DFT results

* Ag2AuSn [P3m1], +1.5% biaxial strain in the (0001) plane: RPBE volume per atom 21.2 Å3/atom
* SnGeO2S2 [Cmmm], at 12 GPa: revPBE+D3(BJ) volume per atom 14.2 Å3/atom
* Mn2BiGaO5 [P6_3/mmc]: PBE+U volume per atom 14.2 Å3/atom
* ordered SnS0.2Se0.4Te0.4 [Imm2]: PET-MAD-S 1.6 (machine-learned potential) volume per atom 29.5 Å3/atom
* Ga2AlSb3 [Imm2], at 6 GPa: PET-MAD-S 1.6+D3(BJ) (machine-learned potential) volume per atom 26.1 Å3/atom
* SnCSi2O8 [C2], -1.5% biaxial strain in the (010) plane: CHGNet 0.3.0 (machine-learned potential) volume per atom 12.5 Å3/atom
* ordered Mg0.5Zn0.5Se [R3m], -1.5% uniaxial strain along [0001]: PBEsol volume per atom 24.1 Å3/atom
* ordered Zr0.25Hf0.25Ti0.5Si [Pmmm]: r2SCAN volume per atom 16.1 Å3/atom
* TaNbCN [P-6m2], -1% biaxial strain in the (0001) plane: PET-MAD-S 1.6 (machine-learned potential) volume per atom 11.1 Å3/atom
* Hg3SeTe2 [I-4m2]: Stillinger-Weber (force field) volume per atom 31.8 Å3/atom
* Zr2Ti4NbN7 [R-3m]: PBE volume per atom 10.5 Å3/atom
* ordered Ba0.5Sr0.5ZrO3 [Pmm2]: rigid-ion Morse (force field) (remark: doubtful) volume per atom 14.6 Å3/atom
* Ta6C2N [P312], -0.75% biaxial strain in the (0001) plane: MACE-MPA-0 (machine-learned potential) volume per atom 13.7 Å3/atom
* MoPt2-type VNi2, -1% uniaxial strain along [100]: PBEsol volume per atom 10.9 Å3/atom; vs experimental value: unstrained VNi2 (Immm): volume 11.57 Å³/atom (diffraction)
* IrSe2 [P-3m1]: rev-vdW-DF2 volume per atom 20.2 Å3/atom; vs experimental value: IrSe2 (Pnma): volume 19.35 Å³/atom (diffraction)
* YAl7N8 [Cmmm]: PBEsol volume per atom 9.1 Å3/atom